{"formula": "cubic Sc2GeS4", "sg": "Fd-3m", "case": "constrained to the Sc2GeSe4 lattice", "xc": "PBE0", "calculated smallest direct gap [eV]": 2.770}
{"formula": "orthorhombic Al4CO4", "sg": "Cmc21", "xc": "DFT (LDA)", "calculated band gap [eV]": 3.8}
{"formula": "W2CoAl3", "sg": "R-3m", "xc": "DFT-r2SCAN", "lattice constant a [Å]": 4.981, "lattice constant c [Å]": 11.34, "density [g/cm³]": 10.38, "mean distance to the nearest neighbour [Å]": 2.483}
{"formula": "CdSnAs2", "sg": "Pmm2", "xc": "DFT-r2SCAN", "density [g/cm³]": 5.575, "mean distance to the nearest neighbour [Å]": 2.639, "measured": "CdSnAs2 (chalcopyrite, I-42d): density = 5.72 g/cm³"}
{"formula": "orthorhombic Mo6W5Nb", "sg": "Immm", "xc": "PET-OMat-S (machine-learned potential)", "remark": "without LO-TO splitting", "top optical phonon [cm-1]": 259}
{"formula": "monoclinic C10H10Cl4N2Pt", "sg": "C2/m", "case": "at 3 GPa", "xc": "MACE-MPA-0+D3(BJ) (machine-learned potential)", "volume [Å³/atom]": 11, "measured": "C10H10Cl4N2Pt (C2/m) at ambient pressure: volume = 11.74 Å³/atom (173 K, diffraction)"}
{"formula": "rhombohedral GaCdPSe", "sg": "R3m", "xc": "GW (G₀W₀@r²SCAN)", "calculated band gap [eV]": 1.6}
{"formula": "36H-SiC", "case": "uniaxial strain ∥ [0001]: +3%", "xc": "r²SCAN+D4", "mean electron mass [m_e]": 0.55, "measured": "unstrained SiC (phase not stated): electron mass = 0.6 m_e (mean value)"}
{"formula": "orthorhombic Ga5Cd3Mg", "sg": "Fmm2", "case": "+3.6% shear, axes [100] and [001]", "xc": "PET-OMat-S (machine-learned potential)", "energy relative to the unstrained cell [meV/atom]": 0.564, "shear stress [GPa]": 0.225}
{"formula": "Ta2CrGe3C6", "sg": "P3m1", "xc": "HISS", "density of states within about 0.4 eV of the Fermi level [states/eV per atom]": 0.142, "spin polarisation near the Fermi level [%]": 22.41, "largest spin moment on one atom [μB]": 2.570}
{"formula": "PtRu5Al6", "sg": "Cmmm", "xc": "DFT-r2SCAN", "density of states within about 0.4 eV of the Fermi level [states/eV per atom]": 0.545}
{"formula": "hexagonal AgCuSc2O4", "sg": "P-6m2", "xc": "DFT (LDA)", "mean electron mass [m_e]": 0.79}
{"formula": "Ru3Pt2Ag", "sg": "Cm", "case": "+1% biaxial strain in the (001) plane", "xc": "MS0", "density of states within about 0.2 eV of the Fermi level [states/eV per atom]": 1.097}
{"formula": "trigonal Zn5MgS3Te3", "sg": "P3m1", "xc": "DFT-PBEsol", "hole mass (harmonic mean over directions) [m_e]": 0.248}
{"formula": "orthorhombic Ga2NiCu3Au2", "sg": "Amm2", "xc": "DFT-PBEsol", "volume [Å³/atom]": 14}
{"formula": "orthorhombic In2ZnPdIr2Ti3", "sg": "Amm2", "xc": "DFT-PBEsol", "energy of formation [eV/atom]": -0.5}
{"formula": "CdSnBi2", "sg": "Fm-3m", "case": "at 3 GPa", "xc": "LDA (VWN)", "density of states within about 0.2 eV of the Fermi level [states/eV per atom]": 0.574, "mean Fermi velocity [10⁵ m/s]": 8.659}
{"formula": "monoclinic BiS2", "sg": "C2/m", "xc": "r²SCAN+D3(BJ)", "calculated smallest direct gap [eV]": 1.630}
{"formula": "CdHg2ZnS4", "sg": "P3m1", "xc": "AM05", "elastic constant C13 [GPa]": 46.41, "elastic constant C33 [GPa]": 108.7, "elastic constant C44 [GPa]": 15.10, "Poisson's ratio (Hill average)": 0.373, "longitudinal speed of sound in a polycrystal [km/s]": 3.724, "transverse speed of sound in a polycrystal [km/s]": 1.675}
{"formula": "S", "sg": "Pm-3m", "xc": "DFT-PBEsol", "volume [Å³/atom]": 16, "measured": "S (Fddd): volume = 25.52 Å³/atom (diffraction)"}
{"formula": "cubic BiY2Se", "sg": "Fd-3m", "xc": "DFT-r2SCAN", "density of states within about 0.4 eV of the Fermi level [states/eV per atom]": 0.369}
{"formula": "orthorhombic PtNa2S2", "sg": "Immm", "case": "uniaxial strain ∥ [010]: -1.6%", "xc": "optPBE-vdW", "volume [Å³/atom]": 20}
{"formula": "tetragonal AlGeTaO6", "sg": "P42nm", "xc": "DFT-HSE06", "calculated smallest direct gap [eV]": 3.773}
{"formula": "orthorhombic GaCo2YCa", "sg": "Imm2", "xc": "DFT-PBEsol", "density of states within about 0.2 eV of the Fermi level [states/eV per atom]": 0.857, "shear modulus (Hill average) [GPa]": 36.70, "Young's modulus (Hill average) [GPa]": 96.87, "Poisson's ratio (Hill average)": 0.320, "longitudinal speed of sound in a polycrystal [km/s]": 4.839, "transverse speed of sound in a polycrystal [km/s]": 2.492}